Computed values

## CrNb2Ta3C6 (No. 156)
r²SCAN results
density of states within about 0.4 eV of the Fermi energy: 0.309 states/eV per atom
spin polarization near the Fermi level: -2.45 %
maximum spin magnetic moment on a single atom: 2.287 Bohr magnetons

## VPd, (001) film, about 12 Å thick, with Ni for the outermost Pd
PBEsol results
density of states within about 0.2 eV of the Fermi energy: 1.266 states/eV per atom

## VTi3N4 (No. 65), Mo dopant on a vanadium site (Mo_V), 1/4 substitution
PBEsol results
density of states within about 0.4 eV of the Fermi energy: 0.470 states/eV per atom

## Pd4Nb5As4 (No. 87)
MACE-MPA-0 (machine-learned potential) results
atomic volume: 16.0 Å^3/atom
measured: volume 15.89 Å³/atom (diffraction)

## rhombohedral As2Te3, Na dopant on an As site (NaAs), 1/14 substitution
r2SCAN+D3(BJ) results
remark: doubtful
cell length c: 29.93 Å

## WMoSTe3 (P21/m), sheet, 1 layer
HSE06 results
absorptance of the freestanding film at 589 nm: 8.001 %
absorptance of the freestanding film at 193 nm: 14.62 %

## AuPt3Sr2Si4 (No. 115)
r²SCAN results
density of states within about 0.4 eV of the Fermi energy: 0.401 states/eV per atom

## Ra2Na3AgSi2S8 (P2)
PBEsol results
formation enthalpy: -1.21 eV per atom

## Ga5Mg (No. 12)
PBEsol results
density of states within about 0.2 eV of the Fermi energy: 0.351 states/eV per atom

## CaSc2Cu9 (C2/m), neutral Sc-on-Cu antisite (site 3 of 3), 36-atom cell, from the pure elements
PET-OMat-S (machine-learned potential) results
defect formation enthalpy ΔHf: 0.32 eV

## Au4NiY5(101) surface (No. 123), t_film = 6.9 Å
PBEsol results
density of states within about 0.2 eV of the Fermi energy: 0.804 states/eV per atom

## CoMo5Ta6(001) surface (No. 71), t_film = 20.2 Å
r²SCAN results
density of states within about 0.2 eV of the Fermi energy: 0.672 states/eV per atom

## Zn3PdY3Si2 (No. 157), neutral vacancy on the Y sublattice (VY), 27-site supercell
r²SCAN results
density of states within about 0.4 eV of the Fermi energy: 0.414 states/eV per atom

## GaIn4P2Sb3 (No. 1)
PBE0+SOC results
calculated maximum gap around the Fermi energy: 0.861 eV
calculated energy gap between occupied and unoccupied states: 0.861 eV

## MgPb3S3Se (Amm2)
HSE06 results
atomic volume: 25.2 Å^3/atom

## Ta2NbSi2 (P4/mbm), (100) surface, 13.4 Å film
r²SCAN results
density of states within about 0.2 eV of the Fermi energy: 0.548 states/eV per atom

## MoW3S5Te3 (No. 156), neutral vacancy on the S sublattice (VS) (site 1 of 5), 36-atom cell, chemical potentials of the pure elements
SevenNet-l3i5 (machine-learned potential) results
remark: doubtful: it includes the strain energy of another functional's geometry
defect formation enthalpy ΔHf: 3.07 eV

## β-HgS (F-43m), Pt substituting for Hg, 1 in 16
HSE06 results
remark: doubtful: a hybrid seldom loses a moment, so this one has probably kept a false state from its start
calculated maximum gap around the Fermi energy: 0.453 eV
calculated energy gap between occupied and unoccupied states: 0.000 eV
cell spin magnetic moment: 0.000 Bohr magnetons
maximum spin magnetic moment on a single atom: 0.000 Bohr magnetons
measured: HgS (F-43m): optical gap 0.54 eV (film, absorption edge from transmission and reflection)

## Li2MnF5 (C2/c), neutral Li vacancy, 32-atom cell
r²SCAN results
cell spin magnetic moment: 1 Bohr magnetons
maximum spin magnetic moment on a single atom: 3.393 Bohr magnetons

## Al3As2Sb(10-10) surface (No. 186), t_film = 7.1 Å
PBEsol results
γ_surf: 0.60 J m⁻²

## Al6Cu5Rh(010) surface (No. 65), t_film = 18.9 Å
HISS results
density of states within about 0.2 eV of the Fermi energy: 0.176 states/eV per atom

## SnS (I4/m), (100) surface, 16.6 Å film
WC results
EA: 3.91 eV
measured: SnS (orthorhombic (GeS-type, Pnma)): electron affinity 3.78 eV ((100) face, photoemission plus optical absorption)

## α-V2O5(100) surface, t_film = 7.1 Å
vdW-DF3-opt2 results
calculated Eg^dir: 2.134 eV
measured: bulk V2O5 (Pmmn): smallest direct gap 2.3 eV (powder, diffuse reflectance)

## Cu2PSe4 (No. 121)
HISS results
density of states within about 0.2 eV of the Fermi energy: 0.684 states/eV per atom